Simulation summary

Calculations on hexagonal WSeTe (space group P6<sub>3</sub>mc) with PBE0@PBE yield a calculated band gap of 1.7 eV.
Calculations on tetragonal BiCuSeO (space group P4/nmm) with DFT (LDA) yield a calculated band gap of 0.3 eV. Experiment gives it a band gap of 0.82 eV (powder, infrared diffuse reflectance).
With r2SCAN+rVV10, we obtain for PbS (space group P63mc) a calculated band gap of 0.5 eV. When PbS (Fm-3m) is measured, the band gap is 0.42 eV (300 K).
Calculations on AlNbO4 (space group P-421m) with HSE06@PBE yield a calculated band gap of 4.9 eV.